Simulation summary

Calculations on Ag2ZnC2O6 (#147) with rev-vdW-DF2 yield an average volume per atom of 12.2 A^3/atom.

Calculations on RbMgLiTe2 (rubidium magnesium lithium telluride) (#119) with PBEsol yield an average volume per atom of 31.2 A^3/atom.

Calculations on Cd2HgZn2Se5 (R3m) with r2SCAN yield an average volume per atom of 26.5 A^3/atom.

With SevenNet-0 (machine-learned potential), we obtain for the Fe-Ir-Pt compound FeIrPt6 (#139) an average volume per atom of 14.9 A^3/atom.

Calculations on khatyrkite (CuAl2) (-1.5% axial strain in the [100] direction) with EAM (force field) yield an average volume per atom of 14.6 A^3/atom. As measured, unstrained CuAl2 (I4/mcm) has a volume of 14.96 Å³/atom (diffraction).

Calculations on NaNbO3 (Pm-3m) (at 8 GPa) with HSE06 yield an average volume per atom of 11.7 A^3/atom. As measured, NaNbO3 (Pm-3m) at ambient pressure has a volume of 12.24 Å³/atom (diffraction).

Calculations on C6Al2Cl10N2S4 (P-1) (at 1.5 GPa) with r2SCAN+D3(BJ) yield an average volume per atom of 20.0 A^3/atom. In experiments on C6Al2Cl10N2S4 (P-1) at ambient pressure, the volume is 22.63 Å³/atom (293 K, diffraction).

With MACE-MPA-0 (machine-learned potential), we obtain for the Ag-Ni compound Ag8Ni (#139) (biaxial ε_∥ = -1.5%, (001) plane) an average volume per atom of 17.1 A^3/atom.

With HSE06, we obtain for Ba4SiGe3 (Cm) (-0.8% uniaxial strain along [010]) an average volume per atom of 32.5 A^3/atom.

With PET-OMat-S (machine-learned potential), we obtain for the Mg-Pd-Cu compound Mg2PdCu3 (#166) an average volume per atom of 15.1 A^3/atom.

With PBEsol, we obtain for Ir3Se2Te4 (#12) (-1.5% axial strain in the [100] direction) an average volume per atom of 21.9 A^3/atom.

With Stillinger-Weber (force field), we obtain for ordered Cd0.4Hg0.6S (#160) an average volume per atom of 25.0 A^3/atom.

Calculations on InTlF6 (indium thallium fluoride) (#148) with PBEsol yield an average volume per atom of 15.4 A^3/atom.

With r2SCAN, we obtain for the Pt-Cu compound Pt5Cu7 (#8) an average volume per atom of 13.2 A^3/atom.

With PET-OMat-S (machine-learned potential), we obtain for K3BiAs6Se12 (P-3) an average volume per atom of 31.5 A^3/atom.

With HSE06, we obtain for CsLaCdSe3 (Cmcm) an average volume per atom of 34.9 A^3/atom.

Calculations on Zn2AgCu3Si2Te8 (#5) (biaxial ε_∥ = +0.5%, (010) plane) with PBEsol yield an average volume per atom of 26.9 A^3/atom.

Calculations on cubic Ti3Sb with PBEsol yield an average volume per atom of 17.0 A^3/atom. Measurements on Ti3Sb (Pm-3n) find a volume of 17.76 Å³/atom (diffraction).

With r2SCAN, we obtain for the V-Ru compound V2Ru (#139) an average volume per atom of 13.2 A^3/atom.

With r2SCAN, we obtain for GaTi2N MAX phase (+0.8% axial strain in the [1-100] direction) an average volume per atom of 12.9 A^3/atom.

Calculations on Cs2InBiBr6 (cesium indium bismuth bromide) (#225) with PET-OMat-S (machine-learned potential) yield an average volume per atom of 43.2 A^3/atom.

With SevenNet-l3i5 (machine-learned potential), we obtain for ordered NaBa0.5Sr0.5BO3 (#8) an average volume per atom of 13.4 A^3/atom.

Calculations on the Lu-Cr-Rh compound LuCrRh6 (#123) with LDA yield an average volume per atom of 13.9 A^3/atom.

With rev-vdW-DF2, we obtain for ScSbTe3 (#36) an average volume per atom of 32.3 A^3/atom.